We ran hybrid DFT (HSE06) on monoclinic In7 Sb3 Te6 in C2, No. 5 and found that its strongest infrared line in HSE06 is 144 cm⁻¹, its strength of the strongest infrared line in HSE06 is 295 km/mol per formula unit, its strength per volume of all the infrared lines in HSE06 is 3.93 km/mol per Å³, its share of the strongest infrared line in the strength of all, in HSE06 is 13 % and its highest vibration at Γ, without the longitudinal shift, in HSE06 is 189 cm⁻¹.

We ran hybrid DFT (HSE06) on γ-dinickel orthosilicate and found that its strongest infrared line in HSE06 is 806 cm⁻¹, its strength of the strongest infrared line in HSE06 is 3152 km/mol per formula unit, its strength per volume of all the infrared lines in HSE06 is 75.70 km/mol per Å³, its share of the strongest infrared line in the strength of all, in HSE06 is 64 % and its highest vibration at Γ, without the longitudinal shift, in HSE06 is 845 cm⁻¹. Experiment gives it a highest zone-centre phonon of 849 cm⁻¹ (spinel, Raman).

We ran hybrid DFT (HSE06) on monoclinic Bi1 C2 Cs1 O6 in P2₁, No. 4 (remark: relaxed again to an a axis 14% longer than its try's) and found that its strongest infrared line in HSE06 is 1376 cm⁻¹ and its highest vibration at Γ, without the longitudinal shift, in HSE06 is 1616 cm⁻¹.

We ran hybrid DFT (HSE06) on 3R-copper(I) gallium oxide and found that its strongest infrared line in HSE06 is 379 cm⁻¹, its strength of the strongest infrared line in HSE06 is 1386 km/mol per formula unit, its strength per volume of all the infrared lines in HSE06 is 47.57 km/mol per Å³, its share of the strongest infrared line in the strength of all, in HSE06 is 66 % and its highest vibration at Γ, without the longitudinal shift, in HSE06 is 729 cm⁻¹. In the lab, CuGaO2 (R-3m) shows a highest zone-centre phonon of 729 cm⁻¹ (rhombohedral delafossite, Raman spectroscopy).

When Cu2ZnNiO4 in P4122 is calculated with hybrid DFT (HSE06), the strongest infrared line in HSE06 is 432 cm⁻¹, the strength of the strongest infrared line in HSE06 is 3021 km/mol per formula unit, the strength per volume of all the infrared lines in HSE06 is 57.30 km/mol per Å³, the share of the strongest infrared line in the strength of all, in HSE06 is 68 % and the highest vibration at Γ, without the longitudinal shift, in HSE06 is 600 cm⁻¹.